Computed values

When AuCuGaAl in F-43m (on the lattice of NiCuGaAl) is calculated with r²SCAN, the mean distance to the nearest neighbour is 2.520 Å and the mean distance from the Au site to its 8 nearest neighbours is 2.520 Å. When Cr4Mn3Ru in Pmmm, no. 47 is calculated with MACE-MPA-0 (machine-learned potential) (remark: without LO-TO splitting), the highest zone-center phonon is 216 cm-1. When Ca2ScBiO6 in Fm-3m, no. 225 is calculated with TM, the computed band gap is 2.6 eV. When 1T-platinum disulfide (+3.38% shear deformation between [1-100] and [0001]) is calculated with rVV10, the energy relative to the unstrained cell is 1.761 meV/atom and the shear stress is 0.845 GPa. We ran PBE0 on sodium thioarsenate in Pmn2_1, no. 31 and found that its computed band gap is 4.2 eV. When C5H4O3 in P2_1/c, no. 14 (P = 4 GPa) is calculated with HSE06+D3, the volume is 8 Å³/atom. Experiment gives C5H4O3 (P21/c) at ambient pressure a volume of 10.32 Å³/atom (293 K, diffraction). When VTaSiC3 in P3m1, no. 156 (+1% strain applied along the [1-100] axis) is calculated with PBEsol+SOC, the density of states within about 0.2 eV of the Fermi level is 0.473 states/eV per atom. When Co6Mg3Al2Si in Immm, no. 71 (P = 1.5 GPa) is calculated with PBEsol, the volume is 12 Å³/atom.